{"compound": "BaSi2", "space_group": "Pnma", "system": "P_{Si} defect (site 3 of 3), substitution level 1/16", "method": "PBE+D4", "computed widest band gap in the vicinity of the Fermi level [eV]": 0.727, "computed energy separation between the highest filled and lowest empty states [eV]": 0.000, "experimental value": "undoped BaSi2 (Pnma): band gap = 1.3 eV"}
{"compound": "ordered Mg0.2Cd0.8Se", "space_group": "Cm", "system": "neutral Mg_{Cd} defect (site 3 of 4), 30-atom supercell", "method": "GGA-PBE", "computed widest band gap in the vicinity of the Fermi level [eV]": 0.855, "computed energy separation between the highest filled and lowest empty states [eV]": 0.855}
{"compound": "wurtzite SiC", "system": "neutral C_{Si} defect, 36-atom supercell", "method": "PBEsol+D3(BJ)", "computed widest band gap in the vicinity of the Fermi level [eV]": 2.103, "computed energy separation between the highest filled and lowest empty states [eV]": 2.103, "experimental value": "undoped SiC (2H, P63mc): band gap = 3.2 eV"}
{"compound": "InGa4AlP6", "space_group": "P3m1", "method": "DFT-LDA", "computed widest band gap in the vicinity of the Fermi level [eV]": 0.905, "computed energy separation between the highest filled and lowest empty states [eV]": 0.905}
{"compound": "CdSc2O4", "space_group": "R3m", "system": "Zn_{Cd} defect (4-fold site), substitution level 1/4", "method": "GGA-PBE", "computed widest band gap in the vicinity of the Fermi level [eV]": 3.158, "computed energy separation between the highest filled and lowest empty states [eV]": 3.158}
{"compound": "triclinic Mg2B2O5", "system": "N_{O} defect (site 1 of 5), 5% N substitution", "method": "PBE0@PBE", "remark": "doubtful", "computed widest band gap in the vicinity of the Fermi level [eV]": 3.925}
{"compound": "Li2ZnCl4", "space_group": "I41/amd", "method": "PBE0", "computed widest band gap in the vicinity of the Fermi level [eV]": 6.640, "computed energy separation between the highest filled and lowest empty states [eV]": 6.640}
{"compound": "wurtzite ZnS", "space_group": "P63mc", "method": "RPBE", "computed widest band gap in the vicinity of the Fermi level [eV]": 2.374, "computed energy separation between the highest filled and lowest empty states [eV]": 2.374, "experimental value": "band gap = 3.91 eV (2H, 2 K, gap at Gamma)"}
{"compound": "ordered BaZr0.5Ti0.5O3", "space_group": "Cm", "method": "r²SCAN", "computed widest band gap in the vicinity of the Fermi level [eV]": 2.901, "computed energy separation between the highest filled and lowest empty states [eV]": 2.901, "experimental value": "BaZr0.5Ti0.5O3 (alloy, Pm-3m): band gap = 3.3 eV (diffuse reflectance)"}
{"compound": "ordered Ga0.125Al0.875As0.5Sb0.5", "space_group": "P1", "method": "r²SCAN", "computed widest band gap in the vicinity of the Fermi level [eV]": 0.861, "computed energy separation between the highest filled and lowest empty states [eV]": 0.861}
{"compound": "Fe3Al2Si3", "space_group": "P-1", "method": "GGA-PBEsol", "computed widest band gap in the vicinity of the Fermi level [eV]": 0.211, "computed energy separation between the highest filled and lowest empty states [eV]": 0.211, "experimental value": "band gap = 0.18 eV (polycrystal, Arrhenius plot of resistivity)"}
{"compound": "AgP2BiS6", "system": "two-dimensional (2D) nanosheet", "method": "GGA-PBEsol", "computed widest band gap in the vicinity of the Fermi level [eV]": 2.023, "computed energy separation between the highest filled and lowest empty states [eV]": 2.023}
{"compound": "Ge4SSe2Te", "space_group": "Pm", "system": "neutral Te-on-Se antisite (site 2 of 2), 32-atom cell", "method": "PBE0@PBE", "computed widest band gap in the vicinity of the Fermi level [eV]": 1.477, "computed energy separation between the highest filled and lowest empty states [eV]": 1.477}
{"compound": "In5AlN6", "space_group": "P3m1", "system": "neutral Al_{i} defect, 36-atom supercell", "method": "GGA-PBE", "computed widest band gap in the vicinity of the Fermi level [eV]": 0.336, "computed energy separation between the highest filled and lowest empty states [eV]": 0.000}
{"compound": "zinc-blende AlP", "space_group": "F-43m", "method": "HSE06@PBE", "computed widest band gap in the vicinity of the Fermi level [eV]": 2.303, "computed energy separation between the highest filled and lowest empty states [eV]": 2.303, "experimental value": "band gap = 2.45 eV (300 K, indirect)"}
{"compound": "W4SeTe7", "space_group": "Pm", "method": "rVV10", "computed widest band gap in the vicinity of the Fermi level [eV]": 0.749, "computed energy separation between the highest filled and lowest empty states [eV]": 0.749}
{"compound": "CuPt-type In0.5Al0.5P", "system": "Zn_{In} defect, substitution level 1/13", "method": "GGA-PBEsol", "computed widest band gap in the vicinity of the Fermi level [eV]": 1.245, "computed energy separation between the highest filled and lowest empty states [eV]": 0.000, "experimental value": "In0.5Al0.5P (alloy, F-43m): smallest direct gap = 2.69 eV (film, 5 K)"}
{"compound": "ZnTe", "system": "neutral V_{Te} defect, 32-atom supercell", "method": "HSE", "computed widest band gap in the vicinity of the Fermi level [eV]": 2.506, "computed energy separation between the highest filled and lowest empty states [eV]": 2.506, "experimental value": "undoped ZnTe (F-43m): band gap = 2.3 eV (bulk)"}
{"compound": "Bi5SbTe6", "space_group": "P3m1", "system": "neutral V_{Bi} defect (site 2 of 5), 36-atom supercell", "method": "HSE03", "remark": "doubtful: the moment doesn't fit the electron count, so bands are partly filled on this k-mesh", "computed widest band gap in the vicinity of the Fermi level [eV]": 0.223, "computed energy separation between the highest filled and lowest empty states [eV]": 0.000, "total spin moment per cell [μB]": 0.882, "highest spin moment of any atom [μB]": 0.063}
{"compound": "LiAgCl2", "space_group": "C2/m", "system": "Cd_{Li} defect, substitution level 1/8", "method": "r²SCAN", "computed widest band gap in the vicinity of the Fermi level [eV]": 1.905, "computed energy separation between the highest filled and lowest empty states [eV]": 0.000}
{"compound": "Sn2SO3", "space_group": "R-3m", "system": "neutral V_{Sn} defect (6-fold site), 24-atom supercell", "method": "SCAN", "computed widest band gap in the vicinity of the Fermi level [eV]": 1.857, "computed energy separation between the highest filled and lowest empty states [eV]": 0.000}
{"compound": "CsAlO2", "space_group": "Fd-3m", "method": "HSE", "computed widest band gap in the vicinity of the Fermi level [eV]": 6.163, "computed energy separation between the highest filled and lowest empty states [eV]": 6.163}
{"compound": "GeSi2N4", "space_group": "Pm", "method": "DFT-LDA", "computed widest band gap in the vicinity of the Fermi level [eV]": 3.807, "computed energy separation between the highest filled and lowest empty states [eV]": 3.807}
{"compound": "La5YO9", "space_group": "P3m1", "system": "Zr_{La} defect (site 1 of 5), 6.67% Zr substitution", "method": "GGA-PBE", "computed widest band gap in the vicinity of the Fermi level [eV]": 3.664, "computed energy separation between the highest filled and lowest empty states [eV]": 0.000}
{"compound": "BN", "space_group": "P-6m2", "system": "Si substituting for N (site 1 of 2), 1 in 24", "method": "HSE06@PBE", "computed widest band gap in the vicinity of the Fermi level [eV]": 1.921, "computed energy separation between the highest filled and lowest empty states [eV]": 1.543, "total spin moment per cell [μB]": 1, "highest spin moment of any atom [μB]": 0.221, "experimental value": "undoped BN (P-6m2): optical gap = 6.04 eV (deep-UV cryogenic micro-photoluminescence of the exciton)"}
{"compound": "GeSi5C6", "space_group": "P3m1", "system": "neutral Ge_{Si} defect (site 4 of 5), 48-atom supercell", "method": "PBE+D3", "computed widest band gap in the vicinity of the Fermi level [eV]": 1.741, "computed energy separation between the highest filled and lowest empty states [eV]": 1.741}
{"compound": "rutile HfO2", "space_group": "P42/mnm", "method": "HSEsol", "computed widest band gap in the vicinity of the Fermi level [eV]": 5.497, "computed energy separation between the highest filled and lowest empty states [eV]": 5.497, "experimental value": "HfO2 (monoclinic, P21/c): band gap = 5.8 eV"}
{"compound": "ordered Sn0.5Ge0.25Si0.25O2", "space_group": "C2/m", "method": "RPBE", "computed widest band gap in the vicinity of the Fermi level [eV]": 1.832, "computed energy separation between the highest filled and lowest empty states [eV]": 1.832}
{"compound": "ordered Ga0.5Al0.5BN2", "space_group": "P3m1", "system": "neutral B_{Ga} defect, 32-atom supercell", "method": "HSE06@PBE", "computed widest band gap in the vicinity of the Fermi level [eV]": 4.918, "computed energy separation between the highest filled and lowest empty states [eV]": 4.918}
{"compound": "SbSBr", "space_group": "Pnma", "system": "Se_{S} defect, substitution level 1/8", "method": "HSE06@PBE", "computed widest band gap in the vicinity of the Fermi level [eV]": 2.223, "computed energy separation between the highest filled and lowest empty states [eV]": 2.223, "experimental value": "undoped SbSBr (Pnma): band gap = 2.22 eV"}
{"compound": "ordered In0.4Al0.6As", "space_group": "Cm", "system": "Hg_{In} defect, substitution level 1/6", "method": "r²SCAN", "computed widest band gap in the vicinity of the Fermi level [eV]": 1.048, "computed energy separation between the highest filled and lowest empty states [eV]": 0.000}
{"compound": "ordered In0.75Ga0.25S", "space_group": "P3m1", "method": "PBE+D3(BJ)", "computed widest band gap in the vicinity of the Fermi level [eV]": 0.841, "computed energy separation between the highest filled and lowest empty states [eV]": 0.841}